α-BiSeO3Cl, Sb(Se) center, 1 out of 4 by r2SCAN+D3(BJ) (remark: doubtful: it includes the strain energy of another functional's geometry) => substitution energy E_sub -0.08 eV
CoNi4Si10 (No. 12), Sb(Si) center (site 1 of 5), 1 out of 30 by DFT (PBEsol) => substitution energy E_sub 1.98 eV
Te2Se (No. 160) by HSEsol => calculated E_g 0.72 eV
Ti3MoCo2 (No. 65) by DFT (r2SCAN) => average DOS within approximately ±0.4 eV of the Fermi level 0.667 states/eV per atom, spin polarization near the Fermi level 12.01 %, largest single-site spin moment (m_max) 1.262 μB
Zn4Al, (10-11) film, about 10 Å thick ({733} on the underlying cubic axes), with Cd for the outermost Zn by hybrid DFT (HSE06) => average DOS within approximately ±0.2 eV of the Fermi level 0.229 states/eV per atom
filled β-Mn-type Mo3Pt2N by DFT (r2SCAN) => unit-cell parameter a 6.853 Å
InGaAlAs3 (P3m1), (11-20) surface, 4.1 Å film by PBEsol+D3(BJ) => ionization energy 5.29 eV
Pd2CuSn (No. 123), Pb(Sn) center, 1 out of 8 by DFT (r2SCAN) => substitution energy E_sub 0.83 eV
IrIn3 (No. 63) by DFT (r2SCAN) => average DOS within approximately ±0.2 eV of the Fermi level 0.358 states/eV per atom
Ti3V2CN4 (No. 107), neutral Vac(V) center (next to 6 N), 50 atoms/cell by DFT (r2SCAN) => average outward displacement of the defect's nearest neighbors 0.056 Å, largest host-atom relaxation distance 0.150 Å
HfPt4S4Se6 (No. 8), 2D sheet, number of layers: 2 by HISS+SOC (remark: doubtful) => ionization energy 6.03 eV
AgCu3V4O12 (Im-3), neutral O vacancy, 40-atom cell, from the pure elements by DFT (r2SCAN) (remark: doubtful: the cells may be in different spin or electronic states, so their differences needn't come from the stated change) => E_form 2.68 eV
BaCaAu2 (P4/mmm) by DFT (PBEsol) => elastic Debye temperature θ_D 166.4 K
Au8In (C2/m), (100) surface, 8.6 Å film by DFT (PBEsol) => average nearest-neighbor distance ⟨d_NN⟩ 2.784 Å, geometric slab thickness excluding atomic radii 6.963 Å, closest atom–atom distance 2.765 Å
VNbO4 (No. 51) by mBEEF => largest single-site spin moment (m_max) 1.778 μB
Ag9Cu(101) slab (No. 123), 8.5 Å thick film by hybrid DFT (HSE06) => WF 4.04 eV
ScAg3Zn2 (No. 194) by r2SCAN+D3(BJ)-ATM => average DOS within approximately ±0.4 eV of the Fermi level 0.472 states/eV per atom
Li2AgVS3Se (Cm) by DFT (r2SCAN) => optical transition energy (median) 4.803 eV, mixing enthalpy with respect to R3m Ag3VS3Se and R3m Li3VS3Se -12.01 meV atom⁻¹
ZrTaIr2(110) slab (No. 123), 6.3 Å thick film by optB88-vdW => average DOS within approximately ±0.2 eV of the Fermi level 1.016 states/eV per atom
BaCa3Se4 (P4/mmm), (110) surface, 9.2 Å film by DFT (r2SCAN) => E_vac − E_CBM 2.06 eV
β-CsBiS2, Sn(Bi) center, 1 out of 8 by MVS => calculated max. energy gap near E_F 1.360 eV, calculated HOMO-LUMO energy gap ΔE_HL 0.000 eV [experiment: undoped CsBiS2 (β, CsSbS2 type, P21/c): band gap 1.43 eV]
Zr2TiNi4Sb4 (No. 121), neutral V(Zr) center, relative to the pure elements, supercell of 33 atoms by DFT (r2SCAN) => E_form 4.02 eV
TiCo3 (No. 166) by MEAM (force field) => cell volume per atom 11.6 A^3/atom [experiment: TiCo3 (Pm-3m): volume 11.38 Å³/atom (diffraction)]
Mg3Y3PtPd2 (No. 157), neutral Mg(Pd) center, relative to the pure elements, supercell of 54 atoms by DFT (r2SCAN) => E_form 2.44 eV